DFT results

## tetragonal Cu₂PbGeS₄ [I4̄], -1.2% isotropic strain within the (001) plane
PET-MAD-S 1.6 (machine-learned potential) results
remark: without LO-TO splitting
highest zone-center phonon: 339 cm-1

## NaLiTaNbO6 [R3]
DFT-PBE results
lattice constant a: 5.389 Å
lattice constant c: 13.94 Å
density: 5.682 g/cm³
mean distance to the nearest neighbour: 1.983 Å
shortest distance from O to its first shell of neighbours: 1.902 Å
longest distance from O to its first shell of neighbours: 2.324 Å

## Ge2InSbTe5 [Cm]
rev-vdW-DF2 results
formation energy: -0.1 eV/atom

## tetragonal ordered Ga₀.₈Al₀.₂As [I4̄]
DFT-PBEsol results
calculated band gap: 0.7 eV
experiment: Ga0.8Al0.2As (alloy, F-43m): band gap = 1.76 eV (film, low temperature, -400 mV bias, photocurrent onset)

## PdNi3Ti2Si2 [Pmm2]
PET-OMat-S (machine-learned potential) results
lowest optical phonon at the zone centre (negative if imaginary): 80.48 cm⁻¹

## GeSb₂Te₄, nanosheet, uniaxial Δa/a_0 = -1%, with a the shortest lattice vector
HSE06@PBE results
remark: doubtful: the step to a band edge, which was taken from another method's bands, may not hold here
ionization potential: 5.1 eV

## orthorhombic SrCa₂Fe₂O₅ [Immm]
DFT-r2SCAN results
largest spin moment on one atom: 3.540 μB

## stishovite (SiO₂) [P4₂/mnm], [110]–[001] shear strain: +0.75%
GW (G0W0 from PBE) results
calculated band gap: 7.9 eV
experiment: unstrained SiO2 (P42/mnm): optical gap = 8.75 eV (single crystal, 290 K, optical absorption threshold)

## hexagonal W₃VS₈ [P6̄m2]
DFT (LDA) results
magnetic moment: 0.0 μB/atom

## hexagonal GaTe [P6₃/mmc]
PBE+D3(BJ) results
remark: without LO-TO splitting
highest zone-center phonon: 287 cm-1
experiment: GaTe (P63/mmc): highest zone-centre phonon = 287.1 cm⁻¹ (film, micro-Raman)

## MoReSe4 [P-6m2], at 1.5 GPa
r²SCAN+D3(BJ) results
volume: 20 Å³/atom

## hexagonal TiNbVN₃ [P6̄m2], P6̄m2 configuration, 0% heteroatomic pairs
PET-OMat-S (machine-learned potential) results
volume: 10 Å³/atom

## hexagonal ZrMoN₂ [P6̄m2], [11̄00]–[112̄0] shear strain: +3%
DFT-PBEsol results
mean distance to the nearest neighbour: 2.166 Å
shortest distance from Mo to its first shell of neighbours: 2.128 Å
longest distance from Mo to its first shell of neighbours: 2.156 Å

## tetragonal NbCrN₂ [P4/mmm]
MACE-MPA-0 (machine-learned potential) results
shear modulus (Hill average): 56.04 GPa
Young's modulus (Hill average): 155.3 GPa
elastic constant C11: 306.5 GPa
elastic constant C12: 263.3 GPa
elastic constant C13: 113.5 GPa
elastic constant C33: 452.8 GPa

## monoclinic IrPd₂Au₃ [C2/m], -1.6% isotropic strain within the (100) plane
BLYP results
density of states within about 0.2 eV of the Fermi level: 0.950 states/eV per atom
mean in-plane stress, positive in tension: -2.694 GPa

## Sb3N5 [Cmcm], +1.2% uniaxial strain along [001]
DFT-PBEsol results
energy relative to the unstrained cell: 1.502 meV/atom
uniaxial stress, positive in tension: 2.971 GPa